First-principles data

* HfSi (space group P6_3/mmc): MS-PBEl mean atomic volume 23.8 Å3/atom; vs expt.: HfSi (Pnma): volume = 16.97 Å³/atom (diffraction)
* IrCu4Ag (space group P3m1), +3% uniaxial strain along [11-20]: HISS mean atomic volume 13.5 Å3/atom
* Li2BaSiO4 (space group I-42m): rigid-ion Morse (force field) mean atomic volume 12.4 Å3/atom; vs expt.: Li2BaSiO4 (P63cm): volume = 12.55 Å³/atom (298 K, diffraction)
* Hf4CN (space group Cmmm): TM mean atomic volume 15.6 Å3/atom
* Ga2S3 (space group R-3m), at 6 GPa: r²SCAN+D3(BJ) mean atomic volume 17.0 Å3/atom; vs expt.: Ga2S3 (Cc) at ambient pressure: volume = 21.34 Å³/atom (294 K, diffraction)
* C28H14Cl2N4 (space group P-1): r²SCAN+D3(BJ) mean atomic volume 10.6 Å3/atom; vs expt.: volume = 11.19 Å³/atom (274 K, diffraction)
* WSn4C5 (space group P3m1): optB88-vdW mean atomic volume 16.2 Å3/atom
* Sb2O3 (space group P2_1/m): PET-OMat-S+D3(BJ) (machine-learned potential) mean atomic volume 17.3 Å3/atom; vs expt.: Sb2O3 (Fd-3m): volume = 17.34 Å³/atom (diffraction)
* Ti2ZrRuN4 (space group P-6m2): HISS mean atomic volume 10.4 Å3/atom
* NbPtSTe3 (space group P3m1): optPBE-vdW mean atomic volume 27.0 Å3/atom
* V6WPd (space group Pmmm): r2SCAN meta-GGA mean atomic volume 13.7 Å3/atom
* CuSiAsS (space group R3m): r2SCAN meta-GGA mean atomic volume 19.0 Å3/atom
* cinnabar (HgS) (space group P3221): DFT-LDA mean atomic volume 21.3 Å3/atom; vs expt.: volume = 23.55 Å³/atom (diffraction)
* Hf6PtSn (space group R-3): r2SCAN meta-GGA mean atomic volume 20.4 Å3/atom
* Sr3Bi2Se6 (space group R-3m): rev-vdW-DF2 mean atomic volume 29.8 Å3/atom
* Ni8B3C (space group P422), +1.2% biaxial strain in the (110) plane: DFT (PBEsol) mean atomic volume 8.6 Å3/atom